Ag6ClF5 in C2/m / r²SCAN + spin-orbit coupling / r2SCAN+SOC band gap 0.16 eV
RbAgPtF6 in P312 / r²SCAN + spin-orbit coupling / r2SCAN+SOC band gap 2.65 eV
Sr3Ga2(SeO3)6 in R-3c / r²SCAN + spin-orbit coupling / r2SCAN+SOC band gap 4.36 eV
C9H27Si3Sn in R32 / r²SCAN + spin-orbit coupling / r2SCAN+SOC band gap 4.07 eV
lanthanum diselenide in P21/c / r²SCAN + spin-orbit coupling / r2SCAN+SOC band gap 0.46 eV; vs experiment: LaSe2 (P21/c): band gap = 1.06 eV (film, optical transmission)
C12H13NO4S in P-1 / r²SCAN + spin-orbit coupling / r2SCAN+SOC band gap 3.48 eV
C10H4CuN5O2 in P-1 / r²SCAN + spin-orbit coupling / r2SCAN+SOC band gap 1.01 eV
LiBi2TaS6 in R3 / r²SCAN + spin-orbit coupling / r2SCAN+SOC band gap 1.14 eV
RbSrZnBr5 in C2/c / r²SCAN + spin-orbit coupling / r2SCAN+SOC band gap 4.32 eV
C5HBrClN3S in P21/c / r²SCAN + spin-orbit coupling / r2SCAN+SOC band gap 2.13 eV
LiSb(BO3)2 in P21/c / r²SCAN + spin-orbit coupling / r2SCAN+SOC band gap 4.31 eV
Y3Si5ON9 in Pbcm / r²SCAN + spin-orbit coupling / r2SCAN+SOC band gap 2.98 eV; vs experiment: band gap = 4.0 eV (powder)
AgZn2InTe4 in I-42m / r²SCAN + spin-orbit coupling / r2SCAN+SOC band gap 0.87 eV
C9H14CuF3O3S in P-1 / r²SCAN + spin-orbit coupling / r2SCAN+SOC band gap 4.17 eV
Rb4HI2Cl in P2/m / r²SCAN + spin-orbit coupling / r2SCAN+SOC band gap 4.05 eV
K2PbMgO4 in P2/m / r²SCAN + spin-orbit coupling / r2SCAN+SOC band gap 1.99 eV
elpasolite-type Cs2AgInF6 / r²SCAN + spin-orbit coupling / r2SCAN+SOC band gap 2.70 eV
RbSF5 in Pnma / r²SCAN + spin-orbit coupling / r2SCAN+SOC band gap 5.38 eV
C8H16Au2N8Zn in C2/m / r²SCAN + spin-orbit coupling / r2SCAN+SOC band gap 1.95 eV
C10H20N4O3 in P-1 / r²SCAN + spin-orbit coupling / r2SCAN+SOC band gap 4.44 eV
Cs2NaLuAt6 in Fm-3m / r²SCAN + spin-orbit coupling / r2SCAN+SOC band gap 2.65 eV
Zr2FeNiSb2 in I-42d / r²SCAN + spin-orbit coupling / r2SCAN+SOC band gap 0.70 eV
C6H9AsO6 in R3c / r²SCAN + spin-orbit coupling / r2SCAN+SOC band gap 5.13 eV
Ba3GaS4Cl in Pnma / r²SCAN + spin-orbit coupling / r2SCAN+SOC band gap 3.62 eV